Within HSE, the rubidium lithium vanadium selenide RbLi₂VSe₄ (I-42m) is found to have a theoretical min. direct gap of 1.84 eV and a theoretical SOC-corrected band gap of 1.78 eV.
SnNb₂O₆ (tin niobate) (C2/c) was studied in HSE, where its theoretical min. direct gap equals 2.63 eV, its theoretical SOC-corrected band gap equals 2.50 eV and its theoretical smallest direct gap including spin–orbit coupling (SOC) equals 2.63 eV. As measured, SnNb2O6 (C2/c) has a band gap of 2.3 eV.